## Nb4MnC2S4 in P2/m, No. 10
WC results
magnetic moment: 0.2 μB/atom

## TiNbO4 in I-4m2, No. 119
DFT (LDA) results
magnetic moment: 0.0 μB/atom

## LiMg14Ti in Amm2, No. 38
DFT (PBE) results
magnetic moment: 0.0 μB/atom

## Ta7Fe6 in R-3m, No. 166, +0.8% equibiaxial strain in (0001)
DFT (PBEsol) results
magnetic moment: 0.5 μB/atom

## SbVS4 in P-6m2
DFT (LDA) results
magnetic moment: 0.1 μB/atom

## FeZnO2 in C2/m, No. 12, with the lattice vectors of FeNiO2
DFT (PBE) results
magnetic moment: 0.0 μB/atom

## CuGaSn2O6 in Pmm2, on the lattice of CuInSn2O6
DFT (PBEsol) results
magnetic moment: 0.0 μB/atom

## CuZn5O6 in P3m1, No. 156, shear strain of +1.5% between the [11-20] and [0001] directions
DFT (PBEsol) results
magnetic moment: 0.0 μB/atom

## hexagonal iron telluride in P63/mmc, No. 194
PW91 results
magnetic moment: 0.9 μB/atom

## ScTiBiAlO6 in R3, No. 146, -0.8% equibiaxial strain in (0001)
DFT (PBEsol) results
remark: doubtful: the cells may differ in a second way, such as a distortion that only some of them made, so their differences needn't come from the stated change
magnetic moment: 0.1 μB/atom

## TiTaO4 in P-4m2, No. 115, external pressure of 8 GPa
DFT (PBEsol) results
magnetic moment: 0.1 μB/atom

## MnRu3B2C2 in P-6m2, No. 187
DFT (PBE) results
remark: doubtful
magnetic moment: 0.2 μB/atom

## ZrCr3N4 in Cmmm, No. 65
DFT (PBEsol) results
magnetic moment: 1.0 μB/atom

## SrFe2TiO6 in R32, No. 155
AM05 results
remark: not the ground state
magnetic moment: 0.6 μB/atom

## Mn2CoNi in Pmmm, -2% biaxial strain in the (001) plane
DFT (PBEsol) results
magnetic moment: 0.0 μB/atom

## BaSrCr2O6 in Fm-3m, No. 225
vdW-DF2 results
magnetic moment: 0.0 μB/atom

## FeCo2Ni3 in C2/m, at 10 GPa
DFT (PBEsol) results
magnetic moment: 1.3 μB/atom

## CoNiAl2 in Imm2, No. 44
MS2 results
magnetic moment: 0.3 μB/atom

## Co2NiCu in R3m, No. 160
DFT (LDA) results
magnetic moment: 0.9 μB/atom

## MnCoPtNi9 in P4mm, No. 99
DFT (PBE) results
magnetic moment: 0.9 μB/atom

## MnNi3Al2 in P4/mmm, No. 123
DFT (LDA) results
magnetic moment: 0.7 μB/atom

## CeVO3 in Pm-3m
DFT (LDA) results
remark: doubtful
magnetic moment: 0.3 μB/atom

## L10 FeNi in P4/mmm
DFT (r2SCAN) results
magnetic moment: 1.7 μB/atom
observed: Fe0.5Ni0.5 (alloy, Fm-3m): saturation moment per atom = 1.65 μB (magnetisation)

## NdFeO3 in Pm-3m, at 5 GPa
DFT (PBE) results
remark: not the ground state
magnetic moment: 0.6 μB/atom